First-principles data

With hybrid DFT (HSE06), we obtain for Si$_{15}$C$_{12}$N$_4$ (space group I-43m, no. 217) a calculated bandgap of 2.83 eV.
Calculations on a dilute Cu solute in ScCoC2 (space group Amm2) with DFT (r2SCAN) yield a Cu solution enthalpy of 0.77 eV, a dissolution energy of copper at saturation of 0.77 eV, a relaxation volume of the Cu solute of 2.4 Å^3 and a solution enthalpy difference (at saturation minus from the element) of 0.00 eV.
Calculations on Os$_2$TaTi (space group Fm-3m, no. 225) with DFT (r2SCAN) yield a ΔE$_f$ of -0.57 eV/atom.
With r2SCAN+rVV10, we obtain for the (110) face of Pb$_5$NaCs$_6$Br$_{18}$ (space group P-1, no. 2) a surface energy per unit area of 0.27 J/m2.
Calculations on InClF2 (space group #154) with r2SCAN+rVV10 yield a ΔE$_f$ of -2.33 eV/atom.
With the study of a defect in HSE06 (with r2SCAN+rVV10's lattice and size correction), we obtain for Be on Al's site in ZnAl6As4Se4 (space group I-42m) a HSE06 defect acceptor level above the VBM of 0.30 eV and a HSE06 ionization energy of the deepest defect level, measured from the nearer band edge of 0.30 eV.
With DFT (r2SCAN), we obtain for the (111) face of Cu$_2$LaSrGe$_2$N$_2$ (space group P4mm, no. 99) (remark: on the second side of (111), with the saddle 0.17 eV below the gas) an energy barrier for dissociating gaseous NH$_3$ on the surface (r²SCAN) of 0.00 eV.
With DFT (r2SCAN), we obtain for TaAlN$_2$ (space group P6$_3$/mmc, no. 194) a ΔE$_f$ of -1.39 eV/atom.
Calculations on K2LaCo4Ge4 (space group I4/mmm) with r2SCAN+rVV10 yield an average volume per atom of 19.9 A^3/atom.
With r2SCAN+rVV10, we obtain for the (10-11) face of PbSbTeSeI (space group R-3m, no. 166) a surface energy per unit area of 0.34 J/m2.
Calculations on β-hafnium nitride bromide with hybrid DFT (HSE06) yield a calculated bandgap of 2.79 eV.
Calculations on Zn$_2$SF$_2$ (space group P4$_2$/nmc, no. 137) with hybrid DFT (HSE06) yield a calculated bandgap of 3.48 eV.
Calculations on NiTiP$_2$O$_8$ (space group P2$_1$/c, no. 14) with r2SCAN+U (remark: the magnetic order is undecided) yield a total magnetic moment per atom of 0.00 μB/atom.
Calculations on the (011) face of Ga$_7$Zn$_2$As$_9$ (space group Imm2, no. 44) with DFT (r2SCAN) yield a surface energy per unit area of 0.68 J/m2.
Calculations on In$_7$Pd$_3$ (space group Im-3m, no. 229) with DFT (r2SCAN) yield a ΔE$_f$ of -0.46 eV/atom. Measurements on it find a formation enthalpy of -430 kJ/mol, or -0.446 eV per atom (at 300 K, by direct drop calorimetry).
With DFT (r2SCAN), we obtain for SnGe$_2$O$_5$ (space group Pbam, no. 55) a ΔE$_f$ of -1.54 eV/atom.
Calculations on Mn$_5$Sr$_5$O$_{13}$ (space group P4/m, no. 83) with r2SCAN+U yield a calculated lowest direct bandgap of 1.13 eV.
With r2SCAN+rVV10, we obtain for CdMg$_3$Sc$_4$Sb$_4$Te$_4$ (space group P4/mmm, no. 123) a ΔE$_f$ of -0.93 eV/atom.
With DFT (r2SCAN), we obtain for the (010) surface of CaSn (space group Cmcm) a work function of 2.42 eV.
Calculations on InW$_8$V (space group R3m, no. 160) with DFT (r2SCAN) yield an elongation of the equilibrium crystal shape of 1, an ECS flatness of 1.16, a surface energy weighted by Wulff facet area fractions of 2.93 J/m2 and an E$_{form}$ (5 nm NP) of 0.489 eV/atom.
Calculations on Hf7TeO16 (space group P21) (face: (1 1 -4)) with a learned potential, on slabs that it relaxed and DFT didn't yield an average surface energy of the equilibrium crystal shape from slabs relaxed with a machine-learned potential rather than DFT of 0.90 J/m2, a surface area share of the dominant form in the equilibrium morphology (slabs relaxed by ML potential, not DFT) of 54 %, an equilibrium morphology flatness from MLFF-optimised slabs without DFT re-optimisation of 2.92, an elongation of the Wulff polyhedron based on surface slabs relaxed by a machine-learned force field instead of DFT of 1.07, a sphericity Ψ of the Wulff construction from slabs optimized with a machine-learned interatomic potential and not with DFT of 0.73 and an area fraction of {11−4} facets in the Wulff shape (MLIP-relaxed slabs, no DFT relaxation) of 31 %.
With DFT (r2SCAN), we obtain for the (001) face of AlInPd$_4$ (space group P2$_1$/m, no. 11) an adsorption energy of the undissociated H$_2$ molecule with the r²SCAN meta-GGA of -0.13 eV.
With HSE06 with spin-orbit coupling where it matters, at 300 K, we obtain for Mg$_2$SbI (space group I-42d, no. 122) a hole density-of-states effective mass (HSE06) of 5.26 m0.
With DFT (r2SCAN), we obtain for Sr3CrN3 (space group P63/m) a volumetric mass density of 4.33 g/cm^3, an energy relative to competing phases of -44 meV per atom, a cohesive energy per atom of 4.30 eV/atom and a DOS(E$_F$) of 0.12 per eV per atom.